Calculations on PtRhW6 (P4/mmm, No. 123) (-1% (001) biaxial strain) with r2SCAN meta-GGA yield an a-axis length of 3.920 Å, a lattice parameter c of 8.043 Å, a ρ of 18.82 g/cm³, an average nearest-neighbor distance ⟨dNN⟩ of 2.772 Å, a shortest W–neighbor distance in the first coordination shell of 2.772 Å and a maximum distance from W to its first-shell neighbors of 2.814 Å.
Calculations on Co6WTa (P4/mmm, No. 123) (-0.8% (001) biaxial strain) with r2SCAN meta-GGA yield an a-axis length of 3.552 Å, a lattice parameter c of 7.216 Å, a ρ of 13.10 g/cm³, an average nearest-neighbor distance ⟨dNN⟩ of 2.504 Å, a shortest W–neighbor distance in the first coordination shell of 2.501 Å and a maximum distance from W to its first-shell neighbors of 2.512 Å.
Measurements on WP (MnP type, Pnma) find a density of 12.06 g/cm³ (direct density measurement). Calculations on WP (P-6m2, No. 187) with DFT (PBEsol) yield an a-axis length of 3.212 Å, a lattice parameter c of 3.195 Å, a ρ of 12.49 g/cm³, an average nearest-neighbor distance ⟨dNN⟩ of 2.448 Å, a shortest P–neighbor distance in the first coordination shell of 2.448 Å and a maximum distance from P to its first-shell neighbors of 2.448 Å.
Measurements on K2Te (fluorite, Fm-3m) at ambient pressure find a = 8.15 Å (X-ray diffraction) and a density of 2.52 g/cm³ (pycnometric). Calculations on antifluorite K2Te (at 4 GPa) with r2SCAN meta-GGA yield an a-axis length of 7.696 Å, a ρ of 2.999 g/cm³, an average nearest-neighbor distance ⟨dNN⟩ of 3.332 Å, a shortest Te–neighbor distance in the first coordination shell of 3.332 Å, a maximum distance from Te to its first-shell neighbors of 3.332 Å and a volume change of -16.91 %.
Calculations on Fe4YP2 (P42/mnm, No. 136) with DFT (PBE) yield an a-axis length of 7.018 Å and a lattice parameter c of 3.608 Å.
Calculations on GaFe2N3 (Imm2, No. 44) (+1.2% (100) biaxial strain) with DFT (PBE) yield an a-axis length of 3.078 Å, a b-axis length of 9.557 Å, a lattice parameter c of 4.277 Å, a ρ of 5.898 g/cm³, an average nearest-neighbor distance ⟨dNN⟩ of 1.864 Å and a shortest N–neighbor distance in the first coordination shell of 1.839 Å.
Experiment gives AlYO3 (Pnma) a density of 5.37 g/cm³ (298 K, Ce-activated). With DFT (PBE), we obtain for cubic perovskite AlYO3 an a-axis length of 3.708 Å, a ρ of 5.337 g/cm³ and an average nearest-neighbor distance ⟨dNN⟩ of 2.008 Å.
Experiment gives unstrained RuSrO3 (orthorhombic, Pnma) a density of 6.484 g/cm³. With DFT (PBE), we obtain for RuSrO3 (Imma, No. 74) (+1.5% (001) biaxial strain) an a-axis length of 5.651 Å, a b-axis length of 7.995 Å, a lattice parameter c of 5.589 Å, a ρ of 6.226 g/cm³, an average nearest-neighbor distance ⟨dNN⟩ of 2.107 Å and a shortest Ru–neighbor distance in the first coordination shell of 2.008 Å.
With PBE+U, we obtain for AgFe4Mn3O12 (C2/m, No. 12) an a-axis length of 10.63 Å, a b-axis length of 7.505 Å, a lattice parameter c of 7.491 Å and a ∠(a, c) of the conventional cell of 134.6 °.
Experiment gives VCu2KSe4 (Ama2) a = 7.58, b = 18.484, c = 5.565 Å (293 K, diffraction, on the paper's own axes). Calculations on VCu2KSe4 (Ama2, No. 40) with DFT (PBE) yield an a-axis length of 7.743 Å, a b-axis length of 18.90 Å, a lattice parameter c of 5.623 Å, a ρ of 4.302 g/cm³, an average nearest-neighbor distance ⟨dNN⟩ of 2.493 Å and a shortest Se–neighbor distance in the first coordination shell of 2.305 Å.
With DFT (PBEsol), we obtain for In2Cd3GeO8 (Cm, No. 8) (-1.5% (001) biaxial strain) an a-axis length of 17.82 Å, a b-axis length of 3.321 Å, a lattice parameter c of 6.369 Å, a ρ of 6.798 g/cm³, an average nearest-neighbor distance ⟨dNN⟩ of 2.030 Å and a shortest O–neighbor distance in the first coordination shell of 1.795 Å.
With DFT (PBEsol), we obtain for MnFe2 (I4/mmm, No. 139) (-1.5% [110] uniaxial strain) (remark: doubtful) an a-axis length of 2.421 Å, a lattice parameter c of 10.63 Å, a ρ of 8.889 g/cm³, an average nearest-neighbor distance ⟨dNN⟩ of 2.421 Å, a shortest Fe–neighbor distance in the first coordination shell of 2.421 Å and a maximum distance from Fe to its first-shell neighbors of 2.530 Å.